Calculated properties

| formula | symmetry | case | method | remark | result | experiment |
|---|---|---|---|---|---|---|
| In2Ga2P3As | R3m | -3% biaxial strain in the (0001) plane | PET-OMat-S+D3(BJ) (machine-learned potential) | - | volume 23 Å3/atom | - |
| AsSbSe₃ | - | nanosheet | rev-vdW-DF2 | doubtful | IP 5.5 eV | - |
| cadmium fluoride (CdF₂) | P4₂/mnm | - | TPSS | - | calculated band gap 3.3 eV | CdF2 (Fm-3m): band gap 8.0 eV (approximate value) |
| ZnNi₃O₄ | R3̄m | ε_biax = +2% in the (0001) plane | mBJ | - | magnetic moment 0.0 μ_B/atom | - |
| dinickel germanide (Ni₂Ge) | Pnma | - | GGA-PBE | doubtful: it includes the strain energy of another functional's geometry | formation energy -0.3 eV per atom | formation enthalpy -110.1 kJ/mol |
| Mo₃ReS₅Se₃ | Pm | ε_biax = +1.5% in the (001) plane | GFN1-xTB (tight binding) | doubtful: it relaxed to a cell whose proportions differ from the given one's by over 8% | N(E) within ~0.4 eV of E_F 0.285 states/eV per atom; E_strained − E_unstrained 3.644 meV atom⁻¹; average in-plane stress (tensile positive) 2.103 GPa | - |
| Cu₂Ni | I4/mmm | - | GGA-PBE | doubtful | N(E) within ~0.2 eV of E_F 0.677 states/eV per atom | - |
| boron nitride (BN) | P6̄m2 | ε_biax = +1% in the (0001) plane | r2SCAN+rVV10 | without LO-TO splitting | highest optical phonon frequency at Γ 1312 cm⁻¹ | unstrained BN (hexagonal, AA' stacking, P63/mmc): highest zone-centre phonon 1367 cm⁻¹ (infrared spectroscopy) |